Calculations on ThCr2Si2-type BaRh2As2 with r2SCAN yield a N(E) within ~0.4 eV of EF of 0.626 states/eV per atom. With SCAN, we obtain for Cu [Fm-3m] a V/N of 11.3 Å^3/atom. Experimentally, Cu (Fm-3m) has a volume of 11.83 Å³/atom (diffraction). Calculations on Cs3OCl(010) surface [Pnma] (film 9.0 angstroms in thickness) with PBE yield an E_surf of 0.13 J/m2. Calculations on Ni2O3 (nickel(III) oxide) [R-3c] with PBE yield an E_form of -0.76 eV/atom. In the lab, Ni2O3 (phase not stated) shows a formation enthalpy of -489.5 kJ/mol. Calculations on Mg4ZnO5(001) surface [Immm] (film 22.1 angstroms in thickness) with rigid-ion Morse (force field) yield an E_surf of 2.04 J/m2. Calculations on a (101)-oriented surface of Co2B (dicobalt boride) [I4/mcm] (film 6.4 angstroms in thickness) with optB88-vdW (remark: doubtful: it includes the strain energy of another functional's geometry) yield an E_surf of 2.92 J/m2. With PBEsol+D3(BJ), we obtain for CdMgCl4 [C2/m] an average electron effective mass of 0.43 m0. With PBE+D3, we obtain for neutral zinc on the mercury site (Zn_Hg) in HgZn3Se2Te2 [Pmm2] (32-atom supercell, referenced to the pure elements) (remark: doubtful: it includes the strain energy of another functional's geometry) an E_f of -0.97 eV. With AM05, we obtain for WC-type molybdenum mononitride(11-20) surface (film 8.6 angstroms in thickness) (remark: doubtful) a DOS at the Fermi level of 0.604 states/eV per atom. With PBE, we obtain for Hg2Zn3TeS2Se2 [Pm] a crystal density of 6.054 g/cm³, an average nearest-neighbor distance of 2.486 Å, a cell parameter a of 7.216 Å, a cell length b of 4.160 Å, a c-axis length of 17.48 Å and a β (conventional cell) of 97.99 degrees. Calculations on the (100) surface of VNbO4 [Imm2] (7.9 Å film) with PBEsol yield an E_surf of 0.57 J/m2. With PBE0@PBE, we obtain for a neutral Sn vacancy (site 1 of 2) in NaBiSn2O6 [R3] (30-atom cell) (remark: doubtful) a computed widest DOS gap near the Fermi level EF of 2.066 eV.